formula	symmetry	method	remark	enthalpy of formation [eV/atom]	measured
CsAuTe2Se	C2/c	DFT-PBEsol	-	-0.4	-
Ti3HfCN3	I4mm	MACE-MPA-0 (machine-learned potential)	-	-1.6	-
LiPF6	Fm-3m	vdW-DF3-opt1	-	-2.9	LiPF6 (R-3): formation enthalpy -2296 kJ/mol (298.15 K)
Nb2Mo	I4/mmm	vdW-DF-cx	doubtful: it includes the strain energy of another functional's geometry	-0.1	-
InAl2P2N	I-4m2	PET-OMat-S (machine-learned potential)	-	-0.5	-
BaNiCuSi	P6_3mc	WC	doubtful: it includes the strain energy of another functional's geometry	-0.4	-
HfPt3S3Se5	Pm	vdW-DF3-opt1	doubtful: it includes the strain energy of another functional's geometry	-0.7	-
HfPd2Si	P63/mmc	PET-MAD-S 1.6 (machine-learned potential)	-	-0.8	-
YLuRu4Ge2Si2	Amm2	SevenNet-l3i5 (machine-learned potential)	-	-0.8	-
SrNi2Ge	P63/mmc	DFT-PBEsol	-	-0.4	-
Nb2PtAl3	P6_3/mmc	DFT (LDA)	-	-0.7	-
NbVS5	P2_1/m	PET-MAD-S 1.6+D3(BJ) (machine-learned potential)	-	-0.8	-
Ba2SbAsO6	Fm-3m	DFT-HSE06	-	-1.9	-
Ti2CoRuPt2Al2	C222	DFT-HSE06	-	-1.1	-
HgSnS2	P4/mmm	DFT (LDA)	doubtful: it includes the strain energy of another functional's geometry	-0.3	-
ZnIn2SnSb4	I-42m	rSCAN	doubtful: it includes the strain energy of another functional's geometry	-0.2	-